First-principles data

Gd2Ti2O5Se2 in #139 by r²SCAN => largest atomic moment 6.91 μB, magnetisation 0.00 T, lead of parallel spins over the best other order -3 meV per magnetic atom
Nd2Co2Al in P4/mbm by r²SCAN (remark: 4f moments left out) => largest atomic moment 1.43 μB, magnetisation 0.00 T, size of the spin polarisation at Fermi level 0.00 %, lead of parallel spins over the best other order -42 meV per magnetic atom
ZnBe3Te4 in P3m1 by r²SCAN => formation energy -0.46 eV per atom
Ba2ZnTeO6 in #225 by HSE06 => theoretical least direct gap 2.76 eV, theoretical band gap with spin-orbit coupling 2.75 eV, density 6.94 g/cm³, energy above competing phases -25 meV/atom [experiment: Ba2ZnTeO6 (12-layer polytype, R-3m): band gap = 3.52 eV (powder, UV-visible absorption)]
Zr4TiAgIn2 in #140 by r²SCAN (remark: the magnetic order is undecided) => largest atomic moment 0.66 μB, magnetisation 0.29 T, size of the spin polarisation at Fermi level 28 %, lead of parallel spins over the best other order 1 meV per magnetic atom
Gd2BeB2O7 in P-421m by r²SCAN => theoretical band gap 4.97 eV
HgB4As4S in #82 by r²SCAN+rVV10 => density 6.22 g/cm³, energy above competing phases 330 meV/atom, cohesive energy 3.97 eV/atom
KLaTiO4 in P4/nmm by r²SCAN => bulk modulus 103 GPa
Na2ZnH2Te in #44 by r²SCAN+rVV10 => density 3.46 g/cm³, cohesive energy 2.34 eV/atom
Mg8Hg3TcTe12 in P1 by r²SCAN+rVV10 => largest atomic moment 3.49 μB, magnetisation 0.00 T, lead of parallel spins over the best other order -3 meV per magnetic atom
Na8GaAl4HSi6BO26F in #1 by r²SCAN => density 2.53 g/cm³, energy above competing phases 26 meV/atom, cohesive energy 5.55 eV/atom
Bi3SbS6 in Pmc21 by r²SCAN+rVV10 => volume 24.9 Å³ per atom
HgSc2S4 in #227 by an optimally tuned hybrid with spin-orbit coupling => theoretical band gap 1.36 eV
Rh3Pd4As10P4 in #14 by r²SCAN => net magnetic moment 0.00 μB per atom
Y13HfGe7Se7 in #2 by HSE06 => theoretical band gap 0.00 eV
UZr3C4 in P2/c by r²SCAN => volume 13.7 Å³ per atom
NiRuSb6 in Pn-3 by HSE06 => theoretical band gap 0.00 eV
Nb3Al2C in P4132 by HSE06 => theoretical band gap 0.00 eV
Li3Cu2Al3Se6I2 in #217 by r²SCAN+rVV10 => density 4.23 g/cm³, energy above competing phases 48 meV/atom, cohesive energy 3.69 eV/atom
CsAg2Te2 in I4/mmm by r²SCAN => net magnetic moment 0.00 μB per atom
KNa2LaPd6B2 in #191, face: (0 0 1) by r²SCAN => mean surface energy of the equilibrium shape 0.63 J/m², share of the equilibrium shape on its main form of face 51 %, flatness of the equilibrium shape 2.12, elongation of the equilibrium shape 1, sphericity of the equilibrium shape 0.83, formation energy of a 5 nm particle -0.308 eV per atom
Ca3Ru2O7 in Cmc21 by r²SCAN+rVV10 => formation energy -2.31 eV per atom
Tl3ZnCl5 in I4/mcm, (101) surface, another cut by r²SCAN+rVV10 => surface energy 0.35 J/m²
Ir8As8Te3Se5 in #1 by r²SCAN+rVV10 => shear modulus 107 GPa, Young's modulus 263 GPa